orthorhombic CrNbO4 (Cmcm), at the lattice parameters of CrVO4 | PBE | computed bandgap energy 0.8 eV; vs measured: unstrained CrNbO4 (alloy, P42/mnm): band gap 2.39 eV (UV-vis diffuse reflectance)
monoclinic Se3Zr (P2_1/m), +2% [010] uniaxial strain, lateral dimensions fixed | r²SCAN+D3(BJ) | computed bandgap energy 0.8 eV; vs measured: unstrained Se3Zr (P21/m): band gap 1.1 eV (single crystal, 295 K, optical absorption)